ordered Zr₀.₅Ti₀.₅S₂ (space group R3̄m) by PBEsol => formation energy -1.20 eV per atom
tungsten disulphide (space group P6₃/mmc), -1.2% biaxial strain in the (0001) plane by LDA => volume 16.7 Å³ per atom [experimental value: unstrained WS2 (P63/mmc): volume = 17.68 Å³/atom (diffraction)]
Ru₂PtCoAl₂ (space group P4mm) by SevenNet-0 (machine-learned potential) => formation energy -0.49 eV per atom
ordered Cd₀.₂₅Zn₀.₇₅O (space group Cm), +2% biaxial strain in the (100) plane by PBEsol => energy relative to the unstrained cell 5.267 meV/atom, mean in-plane stress, positive in tension 3.281 GPa